First-principles data

compound & space group & system & observed & method & remark & highest zone-center phonon [cm-1] \\
\hline
Sn$_{3}$Ge$_{2}$S$_{10}$ & P-3m1 & -2.4% biaxial strain parallel to (0001), zero out-of-plane strain & - & rVV10 & without LO-TO splitting & 366 \\
HfTiGe2O8 & Cmmm & - & - & DFT-PBEsol & without LO-TO splitting & 802 \\
Pt4Zn6LiAu & I4/mmm & - & - & MACE-MPA-0 (machine-learned potential) & without LO-TO splitting & 333 \\
HgAu$_{2}$SiSSe$_{3}$ & Cm & - & - & DFT-PBEsol & doubtful: it relaxed to a cell whose proportions differ from the given one's by over 8%; without LO-TO splitting & 488 \\
TiAu4 & I4/m & -1.5% uniaxial strain along [100] & - & EAM (force field) & without LO-TO splitting & 191 \\
xenon difluoride & I4/mmm & pressurized to 2 GPa & - & HSE06+D3 & without LO-TO splitting & 525 \\
SbNS$_{2}$Cl$_{6}$ & Immm & pressurized to 0.5 GPa & - & rVV10 & without LO-TO splitting & 1466 \\
PtRbO$_{6}$I & P312 & - & - & DFT (r2SCAN) & without LO-TO splitting & 666 \\
Ga3AlN2P2 & Cm & - & - & PET-OMat-S+D3(BJ) (machine-learned potential) & without LO-TO splitting & 564 \\
K$_4$ZnSb$_2$ & R$\bar{3}$m & +2% biaxial strain in the (10-10) plane, other dimensions held & - & DFT (r2SCAN) & without LO-TO splitting & 276 \\
Al$_{2}$Cu$_{2}$SeS$_{3}$ & C2 & [010] axis strained uniaxially by -1% & - & DFT (r2SCAN) & without LO-TO splitting & 439 \\
La$_{2}$B$_{3}$C & Imm2 & - & - & DFT (r2SCAN) & without LO-TO splitting & 725 \\
In5As4Sb & R3m & at 1 GPa & - & DFT-PBEsol & without LO-TO splitting & 221 \\
InZnRuZr & F-43m & - & - & DFT-PBEsol & without LO-TO splitting & 198 \\
HfSc$_{2}$Te$_{4}$ & Cmmm & -1% equibiaxial strain in (001) & - & DFT (r2SCAN) & without LO-TO splitting & 240 \\
CuHf$_{2}$ZrN & P4/mmm & - & - & HSEsol+SOC & without LO-TO splitting & 645 \\
ZnCd$_{6}$S$_{7}$ & R3m & - & - & DFT-PBEsol & without LO-TO splitting & 322 \\
In$_{3}$AgLa$_{2}$ & P3m1 & pressurized to 4.5 GPa & - & DFT-PBEsol & without LO-TO splitting & 173 \\
rutile tin dioxide & - & applied [001]–[110] shear of +3.6% & unstrained SnO2 (P42/mnm): highest zone-centre phonon = 781 cm⁻¹ (Raman) & rigid-ion Morse (force field) & without LO-TO splitting & 859 \\
Sn$_{4}$Si$_{3}$C & P3m1 & - & - & MACE-MPA-0 (machine-learned potential) & without LO-TO splitting & 457 \\
ZrHf$_{2}$S$_{2}$Se$_{4}$ & C2/m & -2% equibiaxial strain in (001) & - & r2SCAN+D3(BJ) & without LO-TO splitting & 316 \\
orthorhombic platinum monogermanide & - & +0.75% equibiaxial strain in (100) & - & DFT-PBEsol & without LO-TO splitting & 249 \\
In7N2P4As & R3m & -2.25% uniaxial strain along [11-20], other dimensions held & - & DFT-PBEsol & without LO-TO splitting & 509 \\
Ga$_{4}$InP$_{3}$Sb$_{2}$ & R3m & +3% biaxial strain parallel to (0001), zero out-of-plane strain & - & PET-OMAD-S+D3(BJ) (machine-learned potential) & without LO-TO splitting & 347 \\
ScCdNi4 & F-43m & - & - & DFT-PBEsol & without LO-TO splitting & 354 \\
LaYCuZn & P4mm & - & - & MACE-MPA-0 (machine-learned potential) & without LO-TO splitting & 126 \\
In2Al2AsSb3 & P-4m2 & on the lattice of In2Al2PSb3 & - & PET-OMAD-S (machine-learned potential) & without LO-TO splitting & 336 \\
Hg$_{4}$S$_{3}$Se & I4/mmm & - & - & PET-MAD-S 1.6 (machine-learned potential) & without LO-TO splitting & 244 \\
ScInN2 & P3m1 & at 4 GPa & - & DFT (r2SCAN) & without LO-TO splitting & 584 \\
In$_{2}$Cu$_{2}$S$_{3}$Te & C2 & applied [100]–[010] shear of +1.2% & - & PET-MAD-S 1.6+D3(BJ) (machine-learned potential) & without LO-TO splitting & 311 \\
AlInPd$_{2}$ & P4/mmm & - & - & hybrid DFT (HSE06) & without LO-TO splitting & 279 \\
In$_{4}$PAs$_{3}$ & P-4m2 & - & - & DFT-PBEsol & without LO-TO splitting & 299 \\